1. CF4 (C2/c), at 8 GPa: vdW-DF2 volume per atom 9.6 Å³/atom; vs lab value: CF4 (C2/c) at ambient pressure: volume = 13.32 Å³/atom (diffraction)
2. ZrSb2O6F2 (P-3m1): SevenNet-0+D3(BJ) (machine-learned potential) volume per atom 14.8 Å³/atom
3. CsScS2 (P63/mmc), at 1.5 GPa: PET-OMAD-S (machine-learned potential) volume per atom 24.0 Å³/atom
4. MoCo2Pt (I4/mmm), at 2.5 GPa: PET-OMat-S (machine-learned potential) volume per atom 12.9 Å³/atom